First-principles data

| compound | space group | system | method | remark | result | observed |
|---|---|---|---|---|---|---|
| Ga3As2Sb | #156 | +2% biaxial strain in the (0001) plane | PBEsol+D3(BJ) | - | computed band gap 0.00 eV | - |
| InSb | #59 | -2% uniaxial strain along [010] | PET-OMAD-S (machine-learned potential) | - | energy relative to the unstrained cell 3.891 meV/atom; uniaxial stress, positive in tension -2.194 GPa | - |
| Y2ScInN4 | #66 | - | GGA-PBE | - | hole mass (harmonic mean over directions) 0.406 m_e; energy relative to the I-4m2 order -4.315 meV/atom | - |
| fcc Au | - | - | GGA-PBEsol | - | elastic constant C44 37.70 GPa; Poisson's ratio (Hill average) 0.430; longitudinal speed of sound in a polycrystal 3.313 km/s; transverse speed of sound in a polycrystal 1.157 km/s; elastic Debye temperature 151.5 K | C44 = 42 GPa (cubic, single crystal, 296.5 K), Poisson's ratio = 0.42 (fcc, as drawn), longitudinal speed of sound = 3.25 km/s, transverse speed of sound = 1.2 km/s (approximate), Debye temperature = 165 K (compiled low-temperature limit) |
| IrCo2Ni | #156 | +1% uniaxial strain along [1-100] | GGA-PBE | - | volume 12.2 Å³ per atom | - |
| BeSc3PS4 | #215 | - | revTPSS | - | mean electron mass 1.23 electron masses | - |
| Sn2VSe6 | - | sheet, +3% biaxial strain in its plane | r²SCAN | - | net moment 0.13 μB per atom | - |
| BSbO4 | I41/amd | - | SevenNet-0 (machine-learned potential) | without LO-TO splitting | top optical phonon 948 cm⁻¹ | - |
| W3MoTe8 | #6 | +1.12% shear strain between [001] and [100] | rev-vdW-DF2 | - | density of states within about 0.4 eV of the Fermi level 0.309 states/eV per atom | - |
| ZnSn3O4 | #99 | - | DFT-LDA | - | mean electron mass 0.55 electron masses | - |
| SnGeTiSiO8 | #44 | on the lattice of SnGeHfSiO8 | r²SCAN | - | computed band gap 2.08 eV | - |
| Sb4SeTe5 | #166 | - | DFT-LDA | - | volume 30.4 Å³ per atom | - |
| InGaTe2 | #186 | - | r2SCAN+rVV10 | - | lowest optical phonon at the zone centre (negative if imaginary) 16.32 cm⁻¹ | - |
| Ba5In4S7Te4 | #44 | - | GGA-PBEsol | - | volume 30.7 Å³ per atom | volume = 31.43 Å³/atom (293 K, diffraction) |
| Ge4SSe2Te | #6 | - | rev-vdW-DF2 | - | hole mass (harmonic mean over directions) 0.323 m_e | - |
| pyrochlore Bi2Sn2O7 | Fd-3m | +1% uniaxial strain along [001] | GGA-PBE | - | computed smallest direct gap 2.883 eV | - |